Computed values

Within LDA, ScAlBr$_{6}$ [Fm$\bar{3}$m, #225] (at the lattice parameters of ScGaBr$_{6}$) (remark: doubtful) is found to have a reciprocal of the direction-averaged inverse hole effective mass of 1.052 m₀.

Within RPA@r²SCAN, ScAgNiGa [F$\bar{4}$3m, #216] is found to have a structural energy difference relative to the P63mc form of 35.67 meV per atom.

VCu [Pm$\bar{3}$m, #221] was studied in GGA-PBEsol, where its cell volume per atom equals 12.4 Å³/atom.

Zr$_{4}$Si$_{2}$CN [P$\bar{3}$m1, #164] was studied in r²SCAN, where its cell volume per atom equals 15.8 Å³/atom.

V$_{2}$WO$_{8}$ [Cmm2, #35] (+1% equibiaxial strain in (001), other strain components zero) was studied in MACE-MPA-0 (machine-learned potential), where its total energy per atom referenced to zero strain equals 3.594 meV per atom and its mean in-plane stress (negative in compression) equals 4.210 GPa.

Within SevenNet-l3i5 (machine-learned potential), Cu$_{3}$SbS$_{4}$ [Amm2, #38] (ordered Imm2 structure) (remark: doubtful: a label or description may not fit the structure that was computed) is found to have a cell volume per atom of 19.3 Å³/atom. In the lab, Cu3SbS4 (I-42m) shows a volume of 19.55 Å³/atom (diffraction).

CdSnO$_{2}$ [Pmn2$_{1}$, #31] was studied in r²SCAN, where its E$_{form}$ equals -1.15 eV per atom.

Within HSE06, elemental silicon (Si) [I4/mmm, #139] (remark: doubtful) is found to have a Fermi velocity averaged over the Fermi surface of 19.79 10⁵ m/s.